Simulation summary

Compound; Symmetry; System; Functional; Remark; Result; observed
NiAs-type MgTe; P6_3/mmc, No. 194; +1.5% equibiaxial strain in (0001); PBEsol; -; "minimum optical phonon frequency ω_min at the Γ point (imaginary modes negative) 92.29 cm^-1; average high-frequency dielectric constant 9.109; long-wavelength index of refraction (isotropic average) 3.018; optical birefringence (extraordinary minus ordinary) 0.018"; -
alpha-V2O5; Pmmn; -3% biaxial strain in the (100) plane; HSE06; -; calculated smallest direct gap 3.544 eV; unstrained V2O5 (Pmmn): smallest direct gap 2.3 eV (powder, diffuse reflectance)
AlB3PNAs2; Cm, No. 8; -; PBEsol; doubtful: the cell and its end members may not have kept one structure; ΔH_mix relative to AlB3P2As2 (Cmm2) and AlB3N2As2 (Cmm2) 86.29 meV per atom; -
NbNiCu2; P4mm; on the lattice of MoNiCu2; r2SCAN; without LO-TO splitting; maximum zone-center phonon frequency (no LO-TO splitting) 284 cm^-1; -